Simulation summary

| Formula | Symmetry | System | Functional | Result | measured |
|---|---|---|---|---|---|
| Ta5Ni | C2/m | - | WC | density of states within about 0.2 eV of the Fermi level 0.898 states/eV per atom | - |
| CoPd | Pm-3m, no. 221 | on the lattice of CoNi | AM05 | density of states within about 0.2 eV of the Fermi level 1.603 states/eV per atom; mean Fermi velocity 2.714 10⁵ m/s; spin polarisation near the Fermi level -54.01 %; largest spin moment on one atom 1.592 μB | unstrained CoPd (phase not stated): ordered moment = 2 μB (for Co, neutron diffraction) |
| CuRh5Al9 | R3 | at 9 GPa | r2SCAN | computed band gap 0.00 eV | - |
| NiO6Sr2Te | Immm, no. 71 | spins up-up-down | HSE06 | largest spin moment on one atom 1.724 μB; energy relative to the parallel start -31.68 meV per Ni atom | - |
| InMgPd6 | P4/mmm, no. 123 | - | r2SCAN | density of states within about 0.2 eV of the Fermi level 0.902 states/eV per atom; shear modulus (Hill average) 36.72 GPa; Young's modulus (Hill average) 101.9 GPa; elastic constant C11 170.9 GPa; elastic constant C12 140.7 GPa; elastic constant C13 141.5 GPa | - |
| ilmenite-type GeMgO3 | - | -0.5% uniaxial strain along [1-100] | r2SCAN | energy relative to the unstrained cell 0.290 meV/atom; uniaxial stress, positive in tension -1.585 GPa | - |
| AlPd2Y | P6_3/mmc, no. 194 | +2% biaxial strain in the (0001) plane | r2SCAN | lattice constant a 4.436 Å; lattice constant c 8.965 Å; density 7.146 g/cm³; mean distance to the nearest neighbour 2.719 Å; shortest distance from Pd to its first shell of neighbours 2.651 Å; longest distance from Pd to its first shell of neighbours 3.117 Å | unstrained AlPd2Y (P63/mmc): a = 4.339, c = 9.105 Å (single crystal, single-crystal X-ray diffraction) |
| CCl6SeSr6 | P4/mmm, no. 123 | on the lattice of Sr6CTeCl6 | r2SCAN | bulk modulus 28 GPa | - |